| Formula | Symmetry | Case | Functional | Result | experiment |
|---|---|---|---|---|---|
| InSb | - | +2% [110] uniaxial strain, lateral dimensions fixed | DFT-PBE | energy relative to the unstrained cell 2.874 meV/atom; uniaxial stress, positive in tension 1.259 GPa | - |
| Hf$_{2}$Ti$_{2}$CN$_{3}$ | R-3m | +4.5% uniaxial deformation along [0001] | DFT-PBE | density of states within about 0.2 eV of the Fermi level 0.357 states/eV per atom; energy relative to the unstrained cell 26.24 meV/atom; uniaxial stress, positive in tension 17.09 GPa | - |
| alpha-SnO | P4/nmm | -1.6% equibiaxial strain in (001) | PBE+D3(BJ) | volume 17.1 Å³/atom | unstrained SnO (P4/nmm): volume = 17.46 Å³/atom (diffraction) |
| Th3Ge2 | P4/mbm | - | r2SCAN+SOC | volume 26.6 Å³/atom | volume = 26.51 Å³/atom (diffraction) |
| Ba2TiSnO6 | Pmm2 | - | DFT-PBEsol | lattice constant a 4.055 Å; lattice constant b 8.057 Å; lattice constant c 4.109 Å; density 6.645 g/cm³; mean distance to the nearest neighbour 2.128 Å | - |
| Li$_{2}$NbAsO$_{6}$ | R3 | - | SevenNet-l3i5 (machine-learned potential) | lowest optical phonon at the zone centre (negative if imaginary) 133.0 cm⁻¹ | - |
| Bi3Te2Se | P-3m1 | - | PET-OMat-S+D3(BJ) (machine-learned potential) | volume 32.2 Å³/atom | - |
| fluorite-type PbF$_{2}$ | - | +1.5% equibiaxial strain in (111) | DFT-PBEsol | lattice constant a 5.918 Å; density 7.864 g/cm³; mean distance to the nearest neighbour 2.531 Å; shortest distance from F to its first shell of neighbours 2.531 Å; longest distance from F to its first shell of neighbours 2.573 Å; strain normal to the (111) plane -1.695 % | unstrained PbF2 (fluorite, Fm-3m): density = 7.763 g/cm³ (single crystal, 291 K); unstrained PbF2 (β, fluorite, Fm-3m): a = 5.94 Å |
| FeSi | P2$_{1}$3 | using the OsSi cell parameters | rSCAN | density of states within about 0.2 eV of the Fermi level 0.796 states/eV per atom; spin polarisation near the Fermi level -46.16 %; largest spin moment on one atom 1.973 μB | - |
| MgSiO$_{3}$ | C2/m | +1.5% equibiaxial strain in (001) | DFT-PBEsol | electron effective mass 0.42 m_e | - |
| Hf2Ge | I4/mcm | - | DFT-r2SCAN | density of states within about 0.2 eV of the Fermi level 0.354 states/eV per atom | - |
| TiSn$_{2}$Se$_{6}$ | C2/m | -0.5% uniaxial deformation along [010] | PBE+D3(BJ) | density of states within about 0.2 eV of the Fermi level 0.302 states/eV per atom; energy relative to the unstrained cell 0.201 meV/atom; uniaxial stress, positive in tension -0.376 GPa | - |
| PdCo$_{2}$Ni | P4/mmm | - | PET-OMat-S (machine-learned potential) | shear modulus (Hill average) 82.41 GPa; Young's modulus (Hill average) 213.3 GPa; elastic constant C11 324.4 GPa; elastic constant C12 78.23 GPa; elastic constant C13 132.4 GPa; elastic constant C33 226.5 GPa | - |
| NbW2MoSe8 | P-6m2 | - | PBE+D3(BJ) | formation energy -0.65 eV/atom | - |
| double perovskite MgLa$_{2}$TiO$_{6}$ | - | +3% [100] uniaxial strain, lateral dimensions fixed | DFT-PBE | computed smallest direct gap 3.128 eV | - |
| AuAlO$_{2}$ | P4/mmm | - | DFT (LDA) | computed band gap 0.00 eV | - |